With r2SCAN+rVV10, we obtain for PbGe2Br6 (space group R-3m) a cell length a of 4.101 angstrom and a c of 57.35 angstrom.
Calculations on the Nb<sub>Ta</sub> defect in CuTa<sub>4</sub>Te<sub>4</sub>Se<sub>4</sub> (space group I-4m2) (substituted fraction x = 1/8) with DFT (PBEsol) yield a cell length a of 7.578 angstrom, a c of 10.75 angstrom, an average distance from the dopant site to its 3 nearest neighbors of 2.551 angstrom and a relative change in volume per atom of 0.099 %.
In the lab, AlTi3 (P63/mmc) shows a = 5.775, c = 4.655 Å. Calculations on D019 AlTi<sub>3</sub> with DFT (r2SCAN) yield a cell length a of 5.750 angstrom and a c of 4.629 angstrom.
With DFT (r2SCAN), we obtain for the Pd<sub>Rh</sub> defect in Ni<sub>3</sub>RhFe<sub>4</sub> (space group Pmma) (substituted fraction x = 1/4) (remark: doubtful: the cells may differ in a second way, such as a distortion that only some of them made, so their differences needn't come from the stated change) a cell length a of 8.360 angstrom, a length of lattice vector b of 5.193 angstrom, a c of 4.360 angstrom and an average distance from the dopant site to its 12 nearest neighbors of 2.576 angstrom.